Calculated properties

| crystal | symmetry | system | experiment | method | result |
|---|---|---|---|---|---|
| Bi4O3(BO3)2 | P21/c | - | - | BLYP | high-frequency dielectric constant 5.25 |
| hexagonal In2EuAs2 | P6_3/mmc | - | saturation moment per atom 1.4 μB (hexagonal, single crystal, in a saturating field, 5 K, SQUID magnetisation) | PBE+D3 | net magnetic moment μ 1.40 μB/atom |
| Pd2HfIn | Fm-3m | - | a = 6.534 Å (polycrystal, powder X-ray diffraction) | r2SCANh | a-axis length 6.535 Å |
| hydroxyl topaz (Al2SiO6H2) | Pnma | - | - | rev-vdW-DF2 | ΔE_f -2.53 eV per atom |
| orthorhombic ZnDyCsTe3 | Cmcm | - | a = 4.384, b = 16.709, c = 11.619 Å (153 K, diffraction, on the paper's own axes) | r2SCAN0 | a-axis length 4.411 Å; length of lattice vector b 17.060 Å; cell length c 11.681 Å |
| NdPO4 | P21/c | - | - | PBE+D3 | high-frequency dielectric constant 3.52 |
| tetragonal cadmium silicon phosphide | I-42d | based on the r2SCAN crystal structure | band gap 2.2 eV | DD-r2SCANH with spin-orbit coupling | calculated E_gap 2.09 eV |
| Cu2Sb-type dimanganese antimonide | - | - | formation enthalpy -7.8 kcal/mol, or -0.113 eV/atom (298 K) | r2SCAN+D4 | ΔE_f -0.18 eV per atom |